Computed values

As measured, CoCaSi2O6 (C2/c) has an ordered moment of 3.3 μB (for Co, neutron powder diffraction). Calculations on CoCaSi₂O₆ (C2/c) with r2SCAN+U yield a maximum magnetic moment on an individual atom of 2.63 μB, a magnetization of 0.00 T and an E(lowest non-FM order) − E(FM) of -2 meV per magnetic atom.
Calculations on TaSbO₄F₂ (P3̄m1) with hybrid DFT (HSE06) yield a calculated electronic band gap of 4.9 eV.
In experiments on Bi2O3 (phase not stated), the band gap is 2.8 eV (300 K, direct). In experiments on Bi2O3 (α, P21/c), the density is 9.2 g/cm³ (directly measured density). In experiments on Bi2O3 (β, tetragonal, P-421c), the band gap is 2.58 eV. With hybrid DFT (HSE06), we obtain for bixbyite-type bismuth(III) oxide a calculated smallest direct gap of 2.71 eV, a calculated electronic band gap E_g with SOC included of 1.94 eV, a mass per unit volume of 9.08 g/cm³ and an energy relative to competing phases of 129 meV atom⁻¹.
Calculations on ordered Ga₀.₅Al₁.₅O₃ (Imm2) with hybrid DFT (HSE06) yield a ΔE_f of -2.8 eV/atom.
With DFT (r2SCAN), we obtain for Sn₃Mo₄Zr₈CaB₂₀ (R3̄m) a net magnetization of 0.0 μ_B/atom.
With DFT (r2SCAN), we obtain for ordered Cs₀.₇₅Rb₀.₂₅Sc₃Hf₂N₆ (P3̄m1) a bulk modulus of 167 GPa.
Calculations on nickel stannate (NiSnO₃) (Ibca) with hybrid DFT (HSE06) yield a maximum magnetic moment on an individual atom of 1.72 μB, a magnetization of 0.00 T and an E(lowest non-FM order) − E(FM) of -8 meV per magnetic atom.
With DFT (r2SCAN), we obtain for Sn₄Ce₅ (P6₃/mcm) a maximum magnetic moment on an individual atom of 1.31 μB, a magnetization of 0.27 T, a magnitude of the spin polarization at the Fermi level of 44 % and an E(lowest non-FM order) − E(FM) of 9 meV per magnetic atom.
Calculations on WSn₁₅Zr₇RhO₄₈ (P1) with DFT (r2SCAN) yield a ΔE_f of -2.3 eV/atom.
Calculations on Ta₃Sc₆C₆S₂Br (P3̄m1) with DFT (r2SCAN) yield a calculated electronic band gap of 0.0 eV.
Calculations on LaPS (Pnma) with r2SCAN+rVV10 yield a V/N of 23 Å³ per atom.
With r2SCAN+rVV10, we obtain for Li29MgZnO(CN2)15(NH2) (P1) a net magnetization of 0.0 μ_B/atom.